DFT results

Formula  Symmetry  Case  Functional  Remark  Result  lab value
InPS4  I-4  -  HSE06  -  computed largest spacing between adjacent energy levels near the Fermi level 3.419 eV; computed energy separation between the highest filled and lowest empty states 3.419 eV  band gap = 3.44 eV
ScGa3O6  Cm  -  LDA  -  computed largest spacing between adjacent energy levels near the Fermi level 2.490 eV; computed energy separation between the highest filled and lowest empty states 2.490 eV  -
Ga4TeSeS2  P3m1, No. 156  Sb_Se center, 1 in 4  optB88-vdW  doubtful  computed largest spacing between adjacent energy levels near the Fermi level 0.517 eV  -
Si  I4_1/amd, No. 141  under -0.8% of biaxial strain in the (001) plane  PBEsol  -  computed largest spacing between adjacent energy levels near the Fermi level 0.403 eV; computed energy separation between the highest filled and lowest empty states 0.403 eV  unstrained Si (adamantine, Fd-3m): band gap = 1.12 eV (300 K)
Ge2Si5  Cm, No. 8  As_Ge center (site 3 of 4), 12.5% As  PBEsol  -  computed largest spacing between adjacent energy levels near the Fermi level 0.288 eV; computed energy separation between the highest filled and lowest empty states 0.000 eV  -
Hf2ZrTiO8  I-42m, No. 121  Vac_O× center (4-fold site), 24-atom cell  HSE06  -  computed largest spacing between adjacent energy levels near the Fermi level 2.999 eV; computed energy separation between the highest filled and lowest empty states 1.602 eV  -
BN  P-6m2  O substituting for N (site 1 of 2), 1 in 18  rev-vdW-DF2  doubtful: the moment doesn't fit the electron count, so bands are partly filled on this k-mesh  computed largest spacing between adjacent energy levels near the Fermi level 3.840 eV; computed energy separation between the highest filled and lowest empty states 0.000 eV  undoped BN (P-6m2): optical gap = 6.04 eV (deep-UV cryogenic micro-photoluminescence of the exciton)
Sc4In3N7  Cm, No. 8  -  PBEsol  -  computed largest spacing between adjacent energy levels near the Fermi level 0.729 eV; computed energy separation between the highest filled and lowest empty states 0.729 eV  -
GaAlGeO5  Pc, No. 7  Ge_Ga× center (6-fold site), 32-atom cell  AM05  -  computed largest spacing between adjacent energy levels near the Fermi level 2.220 eV; computed energy separation between the highest filled and lowest empty states 0.000 eV  -
HgZn3S4  P-4m2  neutral Hg vacancy, under +1.2% of biaxial strain in the (001) plane (on the ordered crystal's own axes), 32-atom cell  r2SCAN+D4  doubtful: the moment doesn't fit the electron count, so bands are partly filled on this k-mesh  computed largest spacing between adjacent energy levels near the Fermi level 1.823 eV; computed energy separation between the highest filled and lowest empty states 0.000 eV  -
Li6MgF8  Fm-3m, No. 225  -  PBEsol  -  computed largest spacing between adjacent energy levels near the Fermi level 8.390 eV; computed energy separation between the highest filled and lowest empty states 8.390 eV  -
omeiite (OsAs2)  Pnnm  -  AM05  -  computed largest spacing between adjacent energy levels near the Fermi level 0.670 eV; computed energy separation between the highest filled and lowest empty states 0.670 eV  optical gap = 0.9 eV (at 300 K, by optical reflection, on a polycrystal)
WMoS4  P-6m2  -  PBE0@PBE  -  computed largest spacing between adjacent energy levels near the Fermi level 2.021 eV; computed energy separation between the highest filled and lowest empty states 2.021 eV  WMoS4 (alloy, P63/mmc): band gap = 1.4 eV (photoluminescence at ambient conditions)
InAl2Sb3  Cm, No. 8  -  HSE06@PBE  -  computed largest spacing between adjacent energy levels near the Fermi level 1.491 eV; computed energy separation between the highest filled and lowest empty states 1.491 eV  -
Sc2TiSiO7  Cm, No. 8  Vac_O× center (site 4 of 5), 33-atom cell  PBE0  -  computed largest spacing between adjacent energy levels near the Fermi level 3.496 eV; computed energy separation between the highest filled and lowest empty states 3.022 eV  -
beta-Si3N4  -  C_N center (site 1 of 2), 1 in 16  AM05  -  computed largest spacing between adjacent energy levels near the Fermi level 3.176 eV; computed energy separation between the highest filled and lowest empty states 0.000 eV  undoped Si3N4 (amorphous): band gap = 5.0 eV (stoichiometric)